Computed values

* Mo3Nb2 (11-20) [R-3m, rhombohedral], 9.0 Å thick layer: rMS-RPBEl computed Eg 0.00 eV
* BaMgAu [P4/nmm]: LDA computed Eg 0.00 eV
* Ir5Mo (010) [C2/m, monoclinic], 7.7 Å thick layer: HSE computed Eg 0.00 eV
* Pb2SeTe (100) [Pmn21, orthorhombic], 4.5 Å thick layer: HISS computed Eg 1.95 eV [experiment: bulk PbSe0.5Te0.5 (alloy, Fm-3m): band gap 0.3 eV (300 K, optical gap)]
* CoTiGe2 (100) [P4/nmm, tetragonal], 5.5 Å thick layer: LDA computed Eg 0.00 eV
* AgLaF4 (101) [P4/mmm, tetragonal], 9.9 Å thick layer: HISS computed Eg 5.70 eV
* Sn3AgNi3 (010) [Cm, monoclinic], 6.1 Å thick layer: HISS computed Eg 0.00 eV
* Bi2AuSb (10-10) [R-3m, rhombohedral], 7.4 Å thick layer: HISS computed Eg 0.00 eV
* Ga4Cd3PtSr2 [P-4m2, tetragonal]: HSE computed Eg 0.00 eV
* shandite-type In2Rh3S2: mBEEF computed Eg 0.00 eV
* VSe2 (vanadium diselenide) [R3m, rhombohedral], 2D sheet, 2 monolayers: HISS computed Eg 0.97 eV
* CuF3 (copper(III) fluoride) [C2/m, monoclinic], 2D sheet, 1L: r2SCAN+D4 computed Eg 1.77 eV
* InGaSeTe [P3m1], sheet, 1 layer: r2SCAN+D3(BJ) computed Eg 0.83 eV
* cubic tin telluride (11-20), 8.9 Å thick layer: GGA-PBEsol computed Eg 0.37 eV [experiment: bulk SnTe (NaCl type, Fm-3m): band gap 0.18 eV (300 K)]
* NbSeI [F-43m]: r2SCAN+SOC (remark: doubtful: the cell's symmetry or starting geometry may have kept it from a lower structure) computed Eg 0.00 eV
* InGaAl3Sb5 [R3m], (11-20) surface, 8.8 Å film: LDA computed Eg 0.72 eV
* RaI3Br [P1, triclinic]: HSE computed Eg 2.56 eV
* MnPd4Cu4, (110) film, about 11 Å thick (on the ordered crystal's own axes), with Au for the outermost Cu: HSE computed Eg 0.00 eV
* WNiAl [Cmmm]: HISS+SOC computed Eg 0.00 eV
* Sn6In5 (110) [C2/m, monoclinic], 5.4 Å thick layer: HISS computed Eg 0.00 eV
* Al6Ni (10-11) [R-3, rhombohedral], 13.8 Å thick layer: HSE computed Eg 0.00 eV
* BiAuCa (110) [F-43m, cubic], 9.7 Å thick layer: r2SCAN+SOC (remark: doubtful: so small a gap may close between the k-points) computed Eg 0.07 eV
* Ag3SeF2 (010) [Immm, orthorhombic], 5.2 Å thick layer: r²SCAN computed Eg 0.00 eV
* AgP2VS6 [P2/c], sheet, 2 layers: PBEsol+DMFT (remark: not the ground state) computed Eg 0.00 eV
* AlAgTlF5 [Imm2, orthorhombic]: HSE computed Eg 5.18 eV
* PtSeS [P3m1]: r2SCAN+rVV10 computed Eg 0.16 eV
* Rb3HCl2, (11-20) thin film, roughly 9 Å in thickness, a {110} face of the cubic parent, outermost rubidium substituted with cesium: HSEsol computed Eg 3.60 eV
* GaCu2Ni3 (11-20) [P-3m1, trigonal], 7.9 Å thick layer: HSE12s computed Eg 0.00 eV
* LiYF4 (YLF) [I41/a, tetragonal], (101) surface, 9.3 Å thick layer: HISS (remark: doubtful: the cell's symmetry or starting geometry may have kept it from a lower structure) computed Eg 9.37 eV [experiment: bulk LiYF4 (scheelite, I41/a): band gap 10.3 eV (single crystal)]
* RhPt3In, (001) film, about 8 Å thick ({110} on the underlying tetragonal axes), with Al for the outermost In: HSE computed Eg 0.00 eV
* Bi4ScSbTe9 [Cm, monoclinic]: r2SCAN+D3(BJ) computed Eg 1.01 eV
* SnNi2Pu2 (100) [P4/mbm, tetragonal], 7.0 Å thick layer: LDA (remark: not the ground state) computed Eg 0.00 eV